DFT results

According to HSE06 hybrid DFT, a neutral vacancy on the Te sublattice (V_Te) (site 2 of 5) in a sheet of hafnium pentatelluride (HfTe5) (30-atom cell) (remark: doubtful) has a calculated max. energy gap near EF of 0.616 eV and a calculated gap between the highest occupied and lowest unoccupied levels of 0.616 eV.
At the WC level, cubic AgTlGeF6 (F-43m, No. 216) shows a calculated max. energy gap near EF of 3.140 eV and a calculated gap between the highest occupied and lowest unoccupied levels of 3.140 eV.
According to HSE06 hybrid DFT, elpasolite cesium sodium bismuth chloride has a calculated max. energy gap near EF of 4.679 eV and a calculated gap between the highest occupied and lowest unoccupied levels of 4.679 eV. Experimentally, Cs2NaBiCl6 (Fm-3m) has an optical gap of 3.1 eV (powder, diffuse reflectance).
According to evGW0@r²SCAN, kesterite copper zinc tin sulfide has a calculated max. energy gap near EF of 0.608 eV and a calculated gap between the highest occupied and lowest unoccupied levels of 0.608 eV.
According to DFT-LDA, pyrochlore indium disilicate has a calculated max. energy gap near EF of 1.939 eV and a calculated gap between the highest occupied and lowest unoccupied levels of 1.939 eV.
According to TPSSh, Cs2GeSb2 (C2/c) has a calculated max. energy gap near EF of 1.055 eV and a calculated gap between the highest occupied and lowest unoccupied levels of 1.055 eV.
According to HSE06 hybrid DFT, Pb-site In (In_Pb) in cubic calcium hexafluoroplumbate (CaPbF6) (Fm-3m, No. 225) (1 in 4) (remark: doubtful: the run may have ended in a false, metastable or unconverged electronic or spin state) has a calculated max. energy gap near EF of 5.474 eV and a calculated gap between the highest occupied and lowest unoccupied levels of 0.000 eV.
According to r2SCAN meta-GGA, Zn-site Bi (Bi_Zn) in hexagonal zinc telluride (ZnTe) (P6422, No. 181) (1 in 12) has a calculated max. energy gap near EF of 0.929 eV and a calculated gap between the highest occupied and lowest unoccupied levels of 0.000 eV. As measured, undoped ZnTe (F-43m) has a band gap of 2.39 eV (2 K).
According to DFT-LDA, monoclinic GaAl5As3Sb3 (Pm, No. 6) has a calculated max. energy gap near EF of 0.736 eV and a calculated gap between the highest occupied and lowest unoccupied levels of 0.736 eV.
At the GGA-PBEsol level, orthorhombic Rb2PdSSe (Cmc21, No. 36) shows a calculated max. energy gap near EF of 1.003 eV and a calculated gap between the highest occupied and lowest unoccupied levels of 1.003 eV.
At the HSE06 hybrid DFT level, Tl substituting for In in delafossite AgInO2 (R-3m) (1 in 7) shows a calculated max. energy gap near EF of 1.406 eV and a calculated gap between the highest occupied and lowest unoccupied levels of 1.406 eV. In experiments on undoped AgInO2 (3-layer polytype, R-3m), the band gap is 2.05 eV (powder, diffuse reflectance).
According to RS-DDH, Ga-site Ge (Ge_Ga) (site 2 of 2) in defect chalcopyrite manganese gallium selenide (25% Ge) (remark: doubtful: the moment doesn't fit the electron count, so bands are partly filled on this k-mesh) has a calculated max. energy gap near EF of 0.460 eV, a calculated gap between the highest occupied and lowest unoccupied levels of 0.000 eV, a M_tot per cell of 9.5 Bohr magnetons and a maximum atom-resolved spin moment of 4.407 Bohr magnetons. When undoped MnGa2Se4 (defective chalcopyrite, I-4) is measured, the band gap is 2.67 eV (single crystal, 0 K, temperature-dependent optical absorption).